Simulation summary

TiRhLiO₄ (Pmn2₁), non-spin-polarized by r²SCAN => cell volume per atom 10 Å³ per atom
Fe₂(OH)₂F₄·3H₂O (C2) by r²SCAN+U+rVV10 => cell volume per atom 10 Å³ per atom
NbI₂Br₃ (P6₃/mmc) by optB86b-vdW => cell volume per atom 41 Å³ per atom
PtHgGa (P4/nmm) by r²SCAN => cell volume per atom 20 Å³ per atom
CuLiS (Ibam) by r²SCAN+rVV10 => cell volume per atom 15 Å³ per atom
V₂ErB₆ (P6/mmm) by GGA-PBE => cell volume per atom 9 Å³ per atom
CsTaB2O6 (Pmn21) by HSE => cell volume per atom 15 Å³ per atom [observed: volume 14.41 Å³/atom (diffraction)]
Cu₄PtGd (F-43m) by GGA-PBE => cell volume per atom 15 Å³ per atom
sulvanite-type Cu3TaSe4 (P-43m) by r²SCAN+D4 => cell volume per atom 22 Å³ per atom
palmierite-type K₂PbS₂O₈ by GGA-PBE => cell volume per atom 15 Å³ per atom [observed: volume 13.72 Å³/atom (diffraction)]
VF2 (Pbca) by r²SCAN+U+rVV10 => cell volume per atom 13 Å³ per atom [observed: VF2 (P42/mnm): volume 12.44 Å³/atom (diffraction)]
RbZrS2 (R-3m) by r²SCAN+rVV10 => cell volume per atom 23 Å³ per atom
V₄NiS₈ (C2/m) by GGA-PBEsol => cell volume per atom 15 Å³ per atom
VOF (Pmn2₁) by r²SCAN+U => cell volume per atom 11 Å³ per atom
TaCeO₄ (P2/c) by GGA-PBE => cell volume per atom 14 Å³ per atom [observed: TaCeO4 (P21/c): volume 13.36 Å³/atom (diffraction)]
ThScS₃ (Cmcm) by r²SCAN+rVV10 => cell volume per atom 21 Å³ per atom
Mo₂Ti₅C₃N₄ (R-3m) by r²SCAN => cell volume per atom 10 Å³ per atom
NpAsTe (I4/mmm) by r²SCAN+rVV10 => cell volume per atom 26 Å³ per atom
Mn₂CuKS₃ (Fmmm) by GGA-PBE => cell volume per atom 22 Å³ per atom
HgCsClF₂ (P4/mmm) by r²SCAN+rVV10 => cell volume per atom 22 Å³ per atom
BeH2B2O5 (C2) by r²SCAN => cell volume per atom 6 Å³ per atom
Mn₆NiCl₁₄ (P-3) by r²SCAN+U+rVV10 => cell volume per atom 22 Å³ per atom
NaBrF₆ (R-3) by r²SCAN => cell volume per atom 15 Å³ per atom
VNbO₄ (P-42₁m) by r²SCAN+rVV10 => cell volume per atom 11 Å³ per atom